First-principles data

## CIN [Pmmn], under an applied pressure of 1.5 GPa
HSE06+BSE results
binding energy of the lowest direct exciton: 1.127 eV
energy of the lowest bright exciton: 3.914 eV
refractive index at 589 nm with excitons: 2.052

## TaC [Cmcm]
RPA@r2SCAN results
formation energy: -0.33 eV/atom
observed: TaC (Fm-3m): formation enthalpy -142 kJ/mol (298 K)

## ordered Sr0.5Ca0.5N2 [C2]
vdW-DF3-opt1 results
formation energy: -0.77 eV/atom

## W3ZrSi2 [Fmm2]
GGA-PBEsol results
formation energy: -0.30 eV/atom

## K2HgSe2 [C2/m]
r²SCAN results
hole mass (harmonic mean over directions): 1.195 m_e

## ordered CdSe0.2Te0.8 [I-4]
r²SCAN results
mean electron effective mass: 0.09 m_e

## B2PSb [R3m]
r²SCAN results
elastic Debye temperature: 646.3 K

## CuSc2Ge3 [P-6m2]
N12 results
density of states within about 0.2 eV of the Fermi level: 0.431 states/eV per atom

## Ir4ScMg [F-43m], [111] axis strained uniaxially by -0.5%
OFR2 results
computed band gap: 0.00 eV

## PtCo [P-3m1]
GGA-PBEsol results
density of states within about 0.2 eV of the Fermi level: 0.717 states/eV per atom
mean Fermi velocity: 4.855 10⁵ m/s
spin polarisation near the Fermi level: -45.07 %
largest spin moment on one atom: 1.840 μB
orbital moment of the most magnetic element: 0.081 μB
observed: PtCo (P4/mmm): ordered moment 1.7 μB (for Co, on a powder)

## Cd4SSe2Te [I-42m]
PET-OMat-S (machine-learned potential) results
remark: without LO-TO splitting
highest zone-center phonon frequency: 244 cm-1

## Ba2MnO3 [P-3m1], at 16 GPa
PBEsol+DMFT results
computed band gap: 3.12 eV